First-principles data

Ni2MnIn in Fm-3m
functional: DFT (PBE)
magnetic moment: 1.1 μB per atom
observed: saturation moment per atom = 1.143 μB (low-temperature magnetization)

Na₂Ag₄NbBiTe₈ in Amm2
functional: PBE0
remark: doubtful: the step to a band edge, which was taken from another method's bands, may not hold here
calculated bandgap energy: 0.0 eV

ordered In₀.₇₅Ga₀.₂₅P₀.₅As₀.₅ in R3m, Si atom occupying an As lattice site (Si(As)) (next to 3 Ga and 1 In), sublattice concentration 1/8
functional: DFT (PBE)
ΔE_sub: 1.4 eV

Hf4ZrS10, As substituting for S (site 3 of 3) in a sheet, 10% As
functional: TPSS
vacuum work function: 6.3 eV

GaBP₂ in R3m
functional: MACE-MPA-0 (machine-learned potential)
lowest optical phonon frequency at Γ (imaginary shown as negative): 118.3 cm^-1

PbSe in Cmcm, 2D sheet, 3-layer stack
functional: DFT (PBE)
ionisation energy: 4.3 eV

Pt₂Al₃ in P3̄m1, Cd atom occupying an Al lattice site (Cd(Al)) (6-fold site), sublattice concentration 1/18
functional: DFT (PBE)
DOS within ~0.4 eV of EF: 0.218 states/eV per atom

t-Te, neutral Te self-interstitial (Teᵢ), 27-atom cell, μi = μi(pure element)
functional: PET-OMAD-S (machine-learned potential)
remark: doubtful: it includes the strain energy of another functional's geometry
energy of formation: 2.1 eV